{"formula": "(001) Ti2TaW2Mo4 surface", "sg": "C2/m", "case": "20.1 Å thick", "xc": "DFT-HSE06", "computed band gap E_g [eV]": 0.00}
{"formula": "(100) IrSiTe surface", "sg": "P21/c", "case": "17.3 Å thick", "xc": "DFT-PBEsol", "computed band gap E_g [eV]": 0.41}
{"formula": "(110) half-Heusler TaIrGe surface", "case": "10.5 Å thick", "xc": "SG4", "computed band gap E_g [eV]": 0.00, "expt.": "bulk TaIrGe (cubic half-Heusler (LiAlSi-type), F-43m): band gap 1.64 eV (ceramic, 300 K, UV-vis diffuse reflectance)"}
{"formula": "(100) Cd2ZnS3 surface", "sg": "Pmn21", "case": "8.0 Å thick", "xc": "HSE03", "computed band gap E_g [eV]": 2.71}
{"formula": "TiTe4", "sg": "P4/mcc", "case": "(110) surface, 13.7 Å film", "xc": "DFT-r2SCAN", "computed band gap E_g [eV]": 0.00}
{"formula": "TiMoSi", "sg": "Pnma", "xc": "vdW-DF2", "computed band gap E_g [eV]": 0.00}
{"formula": "SnGeSeTe", "sg": "R3m", "xc": "DFT-PBEsol", "computed band gap E_g [eV]": 0.21}
{"formula": "Al3SbAs2", "sg": "Imm2", "xc": "DFT-HSE06", "computed band gap E_g [eV]": 1.69}
{"formula": "Sc5Ag4Al", "sg": "P4/mmm", "case": "(110) surface, 7.2 Å film", "xc": "DFT (LDA)", "computed band gap E_g [eV]": 0.00}
{"formula": "molybdenum dichloride dioxide", "sg": "Cc", "case": "free-standing 2D crystal, 1 monolayer", "xc": "DFT-HSE06", "computed band gap E_g [eV]": 3.33}
{"formula": "potassium hydrosulfide", "sg": "Cc", "xc": "DFT-HSE06", "computed band gap E_g [eV]": 4.15}
{"formula": "MoCr2", "sg": "P63/mmc", "xc": "DFT-HSE06", "computed band gap E_g [eV]": 0.00}
{"formula": "Fe7Ni3", "sg": "C2/m", "case": "(100) surface, 6.3 Å film", "xc": "DFT-HSE06", "computed band gap E_g [eV]": 0.00}
{"formula": "Hf2IrRhAs2", "sg": "P-4m2", "xc": "DFT (LDA)", "remark": "doubtful: the gap is so narrow that the bands may be crossed or inverted", "computed band gap E_g [eV]": 0.14}
{"formula": "MgHg4S2Se3", "sg": "Imm2", "xc": "MS-PBEl", "computed band gap E_g [eV]": 0.00}
{"formula": "Ir4Bi4Te3S", "sg": "R3", "xc": "M06-HF", "computed band gap E_g [eV]": 4.89}
{"formula": "(110) Rh3Cu7 surface", "sg": "C2/m", "case": "7.0 Å thick", "xc": "DFT-PBEsol", "computed band gap E_g [eV]": 0.00}
{"formula": "Zr4TiIn5", "sg": "P4/mmm", "xc": "DFT-r2SCAN", "computed band gap E_g [eV]": 0.00}
{"formula": "(010) Ga2AlBAs4 surface", "sg": "Cm", "case": "9.6 Å thick", "xc": "DFT-HSE06", "computed band gap E_g [eV]": 1.21}
{"formula": "Y2NBr3", "sg": "C2/m", "xc": "DFT-HSE06", "computed band gap E_g [eV]": 2.91}
{"formula": "ScAuAg", "sg": "I4mm", "xc": "DFT-HSE06", "computed band gap E_g [eV]": 0.00}
{"formula": "BaCu2P4", "sg": "Fddd", "case": "(010) surface, 5.0 Å film", "xc": "HSE12s", "computed band gap E_g [eV]": 0.41}
{"formula": "double perovskite NaBa2O6I", "xc": "LDA (VWN)", "computed band gap E_g [eV]": 1.87}
{"formula": "(10-10) SrAgIn surface", "sg": "P-62m", "case": "20.2 Å thick", "xc": "vdW-DF-cx", "computed band gap E_g [eV]": 0.00}
{"formula": "(10-10) Hf6PtSe2 surface", "sg": "P-62m", "case": "12.8 Å thick", "xc": "DFT-HSE06", "computed band gap E_g [eV]": 0.00}
{"formula": "(010) sodium peroxide surface", "sg": "Immm", "case": "19.4 Å thick", "xc": "DFT-HSE06", "computed band gap E_g [eV]": 3.00}
{"formula": "BaSrGa2F10", "sg": "C2", "xc": "M06-SX", "computed band gap E_g [eV]": 8.88}
{"formula": "(001) CdGa2SnO6 surface", "sg": "C2/c", "case": "11.1 Å thick", "xc": "DFT (LDA)", "computed band gap E_g [eV]": 0.66}
{"formula": "Sc2Ni3Cu3", "sg": "R32", "xc": "SCAN+rVV10", "computed band gap E_g [eV]": 0.00}
{"formula": "ScGaAl", "case": "film with its surfaces parallel to the (001) planes, ca. 8 Å thick, in the ordered crystal's own setting, outermost Ga sites occupied by Cd", "xc": "DFT-HSE06", "computed band gap E_g [eV]": 0.00}
{"formula": "(10-10) PbSnS2 surface", "sg": "P-3m1", "case": "8.3 Å thick", "xc": "DFT-HSE06", "remark": "doubtful: the cells may differ in a second way, such as a distortion that only some of them made, so their differences needn't come from the stated change", "computed band gap E_g [eV]": 0.77, "expt.": "bulk PbSnS2 (Pnma): optical gap 1.05 eV"}
{"formula": "(110) Sc5CN4 surface", "sg": "I4/m", "case": "10.1 Å thick", "xc": "rVV10", "computed band gap E_g [eV]": 0.00}